crystal, symmetry, system, lab value, functional, volume [Å3/atom]
Ba2Cu2BiAs, Pmmn, -, -, PBEsol, 27.1
MgGeS2, P4/mmm, -, -, GAM, 19.8
PtCuF4, Immm, +3% uniaxial strain along [100], -, PBEsol, 13.2
stannite Cu2HgGeS4, -, (100) plane strained biaxially by +2%, unstrained Cu2HgGeS4 (I-42m): volume = 19.84 Å³/atom (diffraction), PET-OMat-S (machine-learned potential), 20.7
ordered PbS0.4Se0.2Te0.4, R-3m, -, -, PBEsol, 29.1
Ta3Mn2Pd, P4/mmm, -, -, PBEsol, 14.6
Nb5V2, I4/mmm, -1.2% biaxial strain in the (001) plane, -, r²SCAN, 16.5
SbS, P-3m1, (0001) plane strained biaxially by +1%, -, rVV10, 26.6
Au, P6/mmm, -, Au (Fm-3m): volume = 16.96 Å³/atom (diffraction), SOGGA, 18.0
Ca4SbBr5, C2/m, +1.5% uniaxial deformation along [010], -, r²SCAN, 33.8
NaAuI6, P-1, -, -, HSE06, 47.9
ordered In0.5Ga0.5P0.5Sb0.5, P222_1, -, -, PBE0-1/3, 26.8
C12H14Cl4N4O2Pt, P-1, at 1.5 GPa, "C12H14Cl4N4O2Pt (P-1) at ambient pressure: volume = 11.25 Å³/atom (173 K, diffraction)", rVV10, 10.3
W5AlN6, P3m1, -, -, r²SCAN, 11.5
NpRh2Ge2, I4/mmm, (110) plane strained biaxially by +1.5%, -, PBEsol, 17.5
In6P4AsSb, P3m1, -1% biaxial strain in the (0001) plane, -, PBEsol, 26.9